Calculated properties

When Ca4Al2(CO3)(OH)12·5H2O (P1) is measured, the formation enthalpy is -8250 kJ/mol for Ca4Al2(CO3)(OH)12(H2O)5, or -1.745 eV/atom (298 K). With r²SCAN+rVV10, we obtain for Ca4Al2(CO3)(OH)12·5H2O (space group P1) a formation energy of -1.77 eV/atom.
Calculations on AlKS2 (space group I4/mcm) with r²SCAN+rVV10 yield a formation energy of -1.49 eV/atom.
Measurements on RuTe2 (Pa-3) find a band gap of 0.39 eV (single crystal, optical absorption). Calculations on ruthenium ditelluride (space group Pa-3) with HSE06 yield a calculated band gap of 0.70 eV.
With r2SCAN, we obtain for ScThSi (space group P4/nmm) a bulk modulus of 84 GPa.
With PBE0, we obtain for lithium aluminum disulfide (space group Pna21) a net magnetic moment of 0.00 μB/atom.
When GeSe (Pnma) is measured, the formation enthalpy is -50.3 kJ/mol (298.15 K). Calculations on γ-GeSe (space group P63mc) with r²SCAN+rVV10 yield a formation energy of -0.24 eV/atom.
With HSE06+D3, we obtain for PdPb2Cl6 (space group P21/c) a net magnetic moment of 0.00 μB/atom.
When Ho2O3 (Ia-3) is measured, the band gap is 5.3 eV. With HSE06, we obtain for B-holmium(III) oxide (remark: 4f levels left out) a calculated band gap of 5.72 eV.
With r²SCAN+rVV10, we obtain for Rb2CsI2Br (space group I4/mmm) a density of 3.67 g/cm³, an energy above competing phases of 24 meV/atom and a cohesive energy of 2.95 eV/atom.
Calculations on AlNi2Li3O6 (space group C2/m) (double counting: following, kelvin: 600) with PBEsol+DMFT at 600 K, paramagnetic yield a gap of the paramagnet by DMFT of 0.3 eV, a paramagnet's largest lasting local moment along one axis by DMFT of 1.0 μB and a largest instantaneous local moment along one axis by DMFT of 1.34 μB.
With r2SCAN, we obtain for BiGdF6 (space group P21/m) a density of 7.69 g/cm³, an energy above competing phases of 3 meV/atom and a cohesive energy of 4.96 eV/atom.
With PBE, we obtain for alpha-ytterbium dihydride a net magnetic moment of 0.00 μB/atom.
Calculations on SnAuCs2 (space group P-4) (ISPIN = 1) with r2SCAN yield a formation energy of -0.34 eV/atom.
With r2SCAN, we obtain for GdCo3NiB4 (space group Pmn21) a density of 8.23 g/cm³, an energy above competing phases of 34 meV/atom, a cohesive energy of 5.69 eV/atom and a states at Fermi level of 0.26 per eV per atom.
As measured, ThPt4Ge12 (Im-3) has a band gap of 0 eV (a metal, no gap). Calculations on ThPt4Ge12 (space group Im-3) with PBE yield a calculated band gap of 0.00 eV.
Calculations on AlIn6Tb (space group Fm-3m) with r2SCAN yield a density of 7.35 g/cm³, an energy above competing phases of 118 meV/atom and a states at Fermi level of 0.51 per eV per atom.
Calculations on Hg2SrF6 (space group P-6) with r²SCAN+rVV10 yield a net magnetic moment of 0.00 μB/atom.
Calculations on ThPbO3 (space group P21/m) with r2SCAN yield a formation energy of -2.94 eV/atom.
With r2SCAN, we obtain for IrTeO6 (space group R-3) a volume of 11.3 Å³/atom.
Calculations on Al3Fe4LaO12 (space group P1) with r²SCAN+U yield a net magnetic moment of 0.50 μB/atom.
With r²SCAN+U+rVV10, we obtain for CoSrO2 (space group I-42d) a largest altermagnetic splitting of 0.08 eV and a lead of the best altermagnetic order over the best other of 2.2 meV per magnetic atom.
Calculations on Ru3Rh4B3 (space group P63mc) with r2SCAN yield a net magnetic moment of 0.00 μB/atom.
Calculations on TiThRa2O6 (space group Amm2) with r²SCANh yield a volume of 17.1 Å³/atom.
With r²SCAN+rVV10, we obtain for PbF3 (space group P1) a density of 8.01 g/cm³ and a cohesive energy of 3.77 eV/atom.